Simulation summary

wurtzite GaN containing 8.33 at.% gadolinium relative to total cations, (0001) layer biaxially strained by +3%, one Ga$_{44}$Gd$_{4}$N$_{48}$ quasirandom cell, no configurational averaging
functional: r2SCAN+rVV10
remark: not checked against measurements
cell parameter a: 3.332 Å
lattice parameter c: 5.122 Å

wurtzite GaN with Sc on 25% of the cation sites, with the dopants filling adjacent basal planes in turn, stress-free, Ga36Sc12N48 cell
functional: GGA-PBEsol
cell parameter a: 3.253 Å
lattice parameter c: 5.268 Å

LuPtGe [Pnma], axes b < a < c
functional: r2SCAN meta-GGA
unit-cell edge length a: 6.862 Å
cell parameter along the b axis: 4.296 Å
c: 7.527 Å
experiment: a = 6.831, b = 4.292, c = 7.503 Å (single crystal, single-crystal diffraction, on the paper's own axes)

tetragonal Ir$_{5}$TiMg$_{2}$B$_{2}$ [P4/mbm]
functional: r2SCAN meta-GGA
unit-cell edge length a: 9.461 Å
c: 2.945 Å